Simulation summary

compound  space group  case  functional  remark  result  experiment
LaCdIn  P63mc  -  DFT-PBEsol  -  average volume per atom 27 Å^3/atom  -
Ni2PdCuSn4  P-3m1, No. 164  -  DFT-r2SCAN  -  ρ_calc 8.737 g/cm³; average distance from each atom to its closest neighbor 2.582 angstrom; lattice parameter a 4.013 angstrom; c-axis length 10.38 angstrom; average distance from the Pd site to its 8 nearest neighbors 2.720 angstrom  -
cubic double perovskite strontium aluminum tantalate  -  uniaxial [110] strain of -1%  SevenNet-l3i5 (machine-learned potential)  -  E(ε) − E(0) 0.991 meV per atom; uniaxial stress (tension positive) -2.623 GPa  -
Ba2MnSeO6  P4/mmm, No. 123  cell parameters taken from Ba2MnTeO6  DFT-HSE06  -  net spin moment 0.4 μB/atom  -
ordered Cd0.5Zn0.5Se  P4/mmm, No. 123  -  DFT-PBEsol  -  lattice parameter a 3.874 angstrom; c-axis length 5.476 angstrom; ρ_calc 6.785 g/cm³; average distance from each atom to its closest neighbor 2.738 angstrom  -
CsCaI3  Cmcm  -  DFT-HSE06  -  calculated minimum direct band gap 4.707 eV  -
silicon diselenide  P-3m1, No. 164  uniaxial [11-20] strain of -2%  HSE06+D3  -  average volume per atom 21 Å^3/atom  unstrained SiSe2 (Ibam): volume 28.28 Å³/atom (diffraction)
Y2FeAu  P4/mmm, No. 123  -  WC  doubtful  net spin moment 0.3 μB/atom  -
ordered Hf0.75Zr0.25S2  R-3m, No. 166  -  r²SCAN50  -  calculated band-gap energy 4.2 eV  -
MgSiO3  P21/c  +1% biaxial strain in the (100) plane  DFT-HSE06  -  calculated minimum direct band gap 6.697 eV; direction-averaged hole mass mh (harmonic mean) 5.935 m_e; E(ε) − E(0) 1.014 meV per atom; mean in-plane stress σ∥ (positive = tensile) 1.533 GPa  unstrained MgSiO3 (enstatite, Pbca): band gap 8.8 eV (300 K, normal-incidence specular reflectance)
C6H3F3  C2/c  at 4.5 GPa  HSE06+D3(BJ)  -  calculated minimum direct band gap 5.417 eV  -
Hf3Co2Pt2Si5  Pmm2, No. 25  -  DFT-PBEsol  -  formation enthalpy -0.8 eV/atom  -